Computed values

Task: estimate the PBE+D3 result for CdAs2 (cadmium diarsenide) in I4_122 (under biaxial strain of -0.8% in the (001) plane).
Answer: volume per atom 25.2 A^3/atom

Q: What does PBE+D3 give for CuAu-ordered GaAlN2 (under biaxial strain of -1% in the (001) plane)?
A: The total energy per atom referenced to zero strain is 2.037 meV atom⁻¹ and the average in-plane stress (σxx + σyy)/2 (tensile > 0) is -2.809 GPa.

Task: estimate the PBEsol result for cubic lutetium dihydride (remark: without LO-TO splitting).
Answer: highest Γ-point phonon frequency 1207 cm⁻¹
Experiment gives it a highest zone-centre phonon of 1200 cm⁻¹ (powder, Raman spectroscopy).

Q: What does PBEsol give for body-centered cubic elemental rubidium (+1.6% (001) biaxial strain, out-of-plane dimension fixed)?
A: The DOS within ~0.2 eV of EF is 0.897 states/eV per atom, the average Fermi velocity is 7.335 10⁵ m/s, the polarization-averaged intraband plasma energy is 3.751 eV, the free-carrier plasma energy in the ab plane is 3.756 eV, the c-axis Drude plasma frequency is 3.742 eV and the ⟨ρλ⟩ (orientational average) is 25.53 10⁻¹⁶ Ω m².
In the lab, unstrained Rb (Im-3m) shows a plasma energy of 3.65 eV (from optical plasma edge, core polarisation neglected).